Calculated properties

rMS-RPBEl gives the (010) face of Ga₃Al₂NP₄ [Cm, No. 8] (5.6 Å film) an EA of 4.59 eV.

PET-MAD-S 1.6 (machine-learned potential) gives CuAuSn intermetallic [F4̄3m, No. 216] an average volume per atom of 19.1 Å³ per atom.

HSE06 gives Cu2AlGaSe2Te2 [C2] an average volume per atom of 25.2 Å³ per atom.

r2SCAN+rVV10 gives substitutional carbon on the nitrogen site in a sheet of ZrNCl (zirconium nitride chloride) (1 in 8) (remark: doubtful: the moment doesn't fit the electron count, so bands are partly filled on this k-mesh) a computed largest gap near E_F of 1.862 eV and a computed energy gap between occupied and unoccupied states of 0.000 eV.

rev-vdW-DF2 predicts that a sheet of CrPS4 [C2/m] (1 layer) has an energy of cleavage of 0.30 J m⁻².

HISS gives a nanosheet of Bi₂Sb₂Ga₂Te₉ [C2/m, No. 12] (1 layer) (remark: doubtful: this k-mesh is coarse for a metal) an ionisation energy of 5.31 eV.

HSEsol gives the (101) surface of Hf5MnRh4 [P4/mmm] (9.4 Å film) (remark: doubtful: it includes the strain energy of another functional's geometry) a surface energy σ of 2.68 J m⁻².

r²SCAN gives substitutional lead on the gallium site in CdGaSbS [R3m, No. 160] (1 in 7) a cell length a of 4.293 Å, a cell parameter along the c axis of 21.04 Å, an average distance from the dopant site to its 4 nearest neighbors of 2.847 Å and a change in cell volume per atom of 3.150 %.

r²SCAN predicts that As substituting for S (site 2 of 3) in AlPS3Se [P1] (1 in 18) has a computed largest gap near E_F of 1.173 eV and a computed energy gap between occupied and unoccupied states of 1.173 eV.

r2SCAN+D3(BJ) gives the neutral tellurium vacancy (3-fold site) in beta-tellurium monoiodide (24-atom cell, I-rich) an E_form of -0.08 eV.

r²SCAN gives substitutional chromium on the iron site (next to 4 Fe, 4 Mn and 4 Ni) in MnFe₂Ni₂ intermetallic [P4/mmm, No. 123] (25% Cr) (remark: doubtful) a DOS within ~0.4 eV of E_F of 0.750 states/eV per atom, a spin polarisation near the Fermi level of -34.09 %, a net spin magnetisation per cell of 17.1 μB and a maximum local spin moment of 3.641 μB.

DD-PBE0 gives wolframite-type magnesium tungsten oxide [P2/c, No. 13] a computed largest gap near E_F of 5.689 eV and a computed energy gap between occupied and unoccupied states of 5.689 eV. When it is measured, the optical gap is 4.17 eV (at an unstated temperature, by ultraviolet–visible spectroscopy, on a sample made by solid-state reaction).

LDA gives Ge substituting for Si in PuSi [Pnma] (6.25% Ge) a DOS within ~0.4 eV of E_F of 2.903 states/eV per atom, a spin polarisation near the Fermi level of 79.60 %, a net spin magnetisation per cell of 90.53 μB and a maximum local spin moment of 4.913 μB.

rMS-RPBEl predicts that MoCu₅ intermetallic [P4/mmm, No. 123] has a computed bandgap of 0.00 eV.

r2SCAN+D3(BJ) predicts that Nb3SBr7 [P3m1] has a computed direct band gap of 0.959 eV.

r²SCAN gives barium titanium rhodium phosphide (BaTiRhP₂) [I4̄m2, No. 119] a cell length a of 3.973 Å and a cell parameter along the c axis of 13.20 Å.